DFT results

Task: estimate the HSE06+D3(BJ) result for TlIn3H4Se4 in P1 (lattice fixed to that of TlIn3H4S4).
Answer: calculated minimum direct band gap 2.543 eV

Q: What does GW (G0W0@HSE06) give for NaAgF6 in R-3 (+2% strain along the [1-100] axis, no transverse cell relaxation)?
A: The calculated minimum direct band gap is 6.124 eV.

Task: estimate the hybrid DFT (HSE06) result for Cd2Mg3S3Se2 in Imm2.
Answer: calculated minimum direct band gap 2.803 eV and harmonic mean of the directional hole effective masses 0.547 m₀

Task: estimate the rVV10 result for Y3TaSe7 in Cmcm.
Answer: calculated minimum direct band gap 0.489 eV

Q: What does RS-DDH give for BFCl2 in Cmcm (at 6 GPa)?
A: The calculated minimum direct band gap is 8.162 eV.

Task: estimate the B1WC result for Mg2SiGeAs4 in I-4.
Answer: calculated minimum direct band gap 1.927 eV

Q: What does CAM-B3LYP give for SnTiO3 in P21/m (lattice fixed to that of PbTiO3)?
A: The calculated minimum direct band gap is 6.240 eV.

Q: What does B3PW91 give for InAlSb2 in R3m (+1.5% (0001) biaxial strain)?
A: The calculated minimum direct band gap is 1.246 eV.

Task: estimate the hybrid DFT (HSE06) result for Zn4S3Se in Pmm2.
Answer: calculated minimum direct band gap 2.967 eV

Q: What does B1WC give for SnSi3 in R3m (+1.6% (0001) biaxial strain)?
A: The calculated minimum direct band gap is 0.946 eV.

Q: What does evGW@r²SCAN give for RbSc2Cl7 in Cmmm?
A: The calculated minimum direct band gap is 6.556 eV.

Q: What does DD-PBE0+SOC give for Au2ZnSiS4 in Pmn21?
A: The calculated minimum direct band gap is 2.493 eV.

Task: estimate the HISS result for chalcopyrite copper aluminum sulfide (+1% uniaxial strain parallel to [001]).
Answer: calculated minimum direct band gap 3.700 eV
In the lab, unstrained CuAlS2 (chalcopyrite, I-42d) shows a band gap of 3.5 eV (direct).

Task: estimate the r²SCAN+SOC result for BaZrS3 in Cmmm.
Answer: calculated minimum direct band gap 0.984 eV
As measured, BaZrS3 (perovskite, Pnma) has a band gap of 1.73 eV (direct, UV-Vis and photoluminescence).

Q: What does hybrid DFT (HSE06) give for In4AlSb3P2 in Cm (under biaxial strain of +1% in the (001) plane, other dimensions fixed)?
A: The calculated minimum direct band gap is 0.638 eV.

Q: What does GW (G0W0@HSE06) give for zinc aluminum telluride in P-42m?
A: The calculated minimum direct band gap is 2.629 eV.

Q: What does DD-RSH-CAM give for LiO in P42/mnm (+0.8% uniaxial strain along [100])?
A: The calculated minimum direct band gap is 9.396 eV.
As measured, unstrained LiO (P63/mmc) has an optical gap of 3.0 eV (powder, 295 K, UV/Vis diffuse reflectance).

Task: estimate the HISS result for Cu2CdSiSeTe3 in Cm.
Answer: calculated minimum direct band gap 1.703 eV

Task: estimate the DFT (PBEsol) result for ScInAl2N4 in P-4m2 (under biaxial strain of +2.4% in the (001) plane, other dimensions fixed).
Answer: calculated minimum direct band gap 1.880 eV

Q: What does hybrid DFT (HSE06) give for LiAg3TiSe4 in P-43m?
A: The calculated minimum direct band gap is 2.561 eV and the harmonic mean of the directional hole effective masses is 0.590 m₀.

Task: estimate the optB88-vdW result for CsIrSe2 in P63/mmc.
Answer: calculated minimum direct band gap 1.063 eV

Q: What does r²SCAN+SOC give for Rb2HgBr3Cl in Cm (lattice fixed to that of K2HgBr3Cl)?
A: The calculated minimum direct band gap is 2.808 eV.

Task: estimate the B1WC result for CdBe3S2Te2 in Pm.
Answer: calculated minimum direct band gap 2.334 eV

Task: estimate the hybrid DFT (HSE06) result for MgCdSe2 in P-4m2 (-1.5% (100) biaxial strain).
Answer: calculated minimum direct band gap 2.339 eV